DFT results

We ran r²SCAN on Mo substituting for Ga (4-fold site) in alpha-Ga4GeO8 in C2/m (12.5% Mo) and found that its lattice constant a is 11.63 Å, its lattice constant b is 2.987 Å, its lattice constant c is 9.676 Å and its change in volume per atom is -0.667 %.
We ran BEEF-vdW on the Mg<sub>6</sub>NSi<sub>2</sub> (111) surface in Fm-3m (9.8-Å-thick slab) and found that its ionization energy is 4.1 eV.
We ran r²SCAN+SOC on Ge substituting for Al in ScNiAl in P31m (1 in 9) and found that its substitution energy is -0.5 eV.
We ran HSE06 on Ag<sub>4</sub>Au<sub>5</sub>Zn in P4/mmm and found that its calculated band gap is 0.0 eV.
When a (110)-cut slab of AgIr<sub>2</sub>Mg<sub>3</sub> (~11 Å thick, indexed on the ordered crystal's axes, outermost Ag replaced by Au) is calculated with r²SCAN, the density of states within about 0.2 eV of the Fermi level is 0.383 states/eV per atom.
When the Al<sub>2</sub>IrMg<sub>4</sub>Pt (11-20) surface in P-6m2 (10.8-Å-thick slab) is calculated with rev-vdW-DF2, the density of states within about 0.2 eV of the Fermi level is 0.524 states/eV per atom.
When the AgCu<sub>4</sub>Ni (10-10) surface in P-3m1 (4.5-Å-thick slab) is calculated with HSE06 (remark: doubtful), the work function is 4.2 eV.
We ran vdW-DF3-opt2 on Ni<sub>2</sub>Ti<sub>3</sub>Zr<sub>2</sub> in C2/m and found that its density of states within about 0.4 eV of the Fermi level is 1.218 states/eV per atom.
We ran PBEsol on Ba<sub>3</sub>NbO<sub>9</sub>Sn<sub>2</sub> in P-3m1 and found that its volume is 14 Å³/atom.
When CaPtAl in P4/nmm is calculated with r²SCAN, the volume is 21 Å³/atom. When CaPtAl (Pnma) is measured, the volume is 19.82 Å³/atom (293 K, diffraction).
When the CrNb<sub>5</sub> (010) surface in Cmmm (6.7-Å-thick slab) is calculated with r²SCAN+rVV10 (remark: doubtful), the density of states within about 0.2 eV of the Fermi level is 1.205 states/eV per atom.
We ran LDA on rock-salt neptunium monoselenide (remark: doubtful: it includes the strain energy of another functional's geometry) and found that its energy of formation is -0.7 eV/atom.
We ran PBEsol on HfO<sub>6</sub>Si<sub>2</sub> in C2/c and found that its mean electronic relative permittivity is 3.116 and its long-wavelength refractive index (mean over directions) is 1.765.
When Nb substituting for As (3-fold site) in alpha-As2Te3 in C2/m (1 in 12) is calculated with rVV10, the lattice constant a is 14.09 Å, the lattice constant b is 4.130 Å, the lattice constant c is 10.28 Å, the mean distance from the doped site to its 3 nearest neighbours is 2.892 Å and the change in volume per atom is -2.788 %.
When the CrRhTi<sub>2</sub> (110) surface in P4/mmm (6.4-Å-thick slab) is calculated with LDA, the density of states within about 0.2 eV of the Fermi level is 1.192 states/eV per atom, the spin polarisation near the Fermi level is -16.51 % and the largest spin moment on one atom is 1.409 μB.
When the CoIr<sub>8</sub>Rh<sub>2</sub> (001) surface in C2/m (5.8-Å-thick slab) is calculated with BLYP, the density of states within about 0.2 eV of the Fermi level is 1.878 states/eV per atom, the spin polarisation near the Fermi level is 14.48 % and the largest spin moment on one atom is 1.226 μB.
When Cr<sub>3</sub>Nb<sub>4</sub> in P6/mmm is calculated with SCAN, the density of states within about 0.4 eV of the Fermi level is 0.947 states/eV per atom.
When SSeTa in Cm is calculated with MS-PBEl (remark: doubtful: it includes the strain energy of another functional's geometry), the energy of mixing from TaS2 and TaSe2 in the R-3m structure is -1.069 meV/atom.
When the Bi<sub>Se</sub> defect (next to 3 Zr) in PtSe<sub>2</sub>Te<sub>2</sub>Zr in P3m1 (substitution level 1/8) is calculated with r²SCAN+D3(BJ), the substitution energy is 2.3 eV.
We ran HISS on CePdSb2 in P4/nmm and found that its density of states within about 0.4 eV of the Fermi level is 0.624 states/eV per atom.
When Co<sub>2</sub>Ru<sub>5</sub> in R-3m is calculated with rMS-RPBEl, the density of states within about 0.4 eV of the Fermi level is 1.051 states/eV per atom, the spin polarisation near the Fermi level is -15.10 % and the largest spin moment on one atom is 1.833 μB.
We ran r²SCAN on the In<sub>3</sub>S<sub>2</sub>Se<sub>2</sub> (110) surface in C2/m (11.1-Å-thick slab) and found that its calculated band gap is 0.0 eV.
When Al<sub>4</sub>InP<sub>3</sub>Sb<sub>2</sub> in R3m is calculated with r²SCAN+SOC, the calculated widest gap near the Fermi level is 0.667 eV and the calculated gap between filled and empty levels is 0.667 eV.
We ran r²SCAN on the BiPtSe (001) surface in P2<sub>1</sub>3 (6.4-Å-thick slab) and found that its ionization energy is 4.7 eV.
We ran r²SCAN on the Cu<sub>2</sub>InSi (100) surface in P2<sub>1</sub>/m (7.9-Å-thick slab) and found that its calculated band gap is 0.0 eV.
We ran PBEsol+SOC on the (100) surface of BeOsSi in I4mm (8.9 Å film) (remark: doubtful: it includes the strain energy of another functional's geometry) and found that its surface energy is 3.2 J/m2.
When the O<sub>i</sub>[0] defect in MgIn<sub>2</sub>Se<sub>4</sub> (magnesium indium selenide) in P-42m (cell size N<sub>atoms</sub> = 28) is calculated with revTPSS, the calculated widest gap near the Fermi level is 1.240 eV and the calculated gap between filled and empty levels is 1.240 eV.
When LaO<sub>6</sub>ScY<sub>2</sub> in Cm is calculated with r²SCAN+D3(BJ), the calculated band gap is 4.1 eV.
We ran HISS on S<sub>3</sub>SeV<sub>5</sub> in Cm (remark: doubtful: it includes the strain energy of another functional's geometry) and found that its energy of mixing from V5Se4 and V5S4 in the I4/m structure is 3.409 meV/atom.
We ran N12 on Cu<sub>4</sub>La<sub>3</sub>O<sub>2</sub>P<sub>4</sub> in I4/mmm (remark: doubtful) and found that its density of states within about 0.4 eV of the Fermi level is 0.266 states/eV per atom.
When 1T'-tantalum(IV) telluride is calculated with MACE-MPA-0 (machine-learned potential) (remark: doubtful: it includes the strain energy of another functional's geometry), the energy of formation is -0.4 eV/atom.
We ran PBEsol on the In<sub>Ni</sub> defect (4-fold site) in Ni<sub>2</sub>S<sub>4</sub>V in Imma (substitution level 1/8) and found that its density of states within about 0.4 eV of the Fermi level is 0.589 states/eV per atom, its net spin moment of the cell is 0.000 μB and its largest spin moment on one atom is 0.000 μB.